Benchmark for Li5AlSe4 (P21/m)

Band gap. Calculations give 3.50 eV with r2SCAN and 2.85 eV with PBE. Measurements give 3.65 eV (monoclinic Li5GaS4-type, powder, diffuse reflectance spectroscopy).